## CsCl-type AlRu
RPBE results
cell volume per atom: 14 Å³/atom
expt.: volume 13.39 Å³/atom (diffraction)

## TiMoN2 (space group P-6m2)
GGA-PBEsol results
cell volume per atom: 10 Å³/atom

## Lu8Te (space group P-62m), under uniaxial strain of -3% in the [11-20] direction
r²SCAN results
cell volume per atom: 28 Å³/atom
expt.: unstrained Lu8Te (P-62m): volume 28.74 Å³/atom (diffraction)

## InGaPSb (space group P3m1), +2% (0001) biaxial strain
PET-MAD-S 1.6 (machine-learned potential) results
cell volume per atom: 28 Å³/atom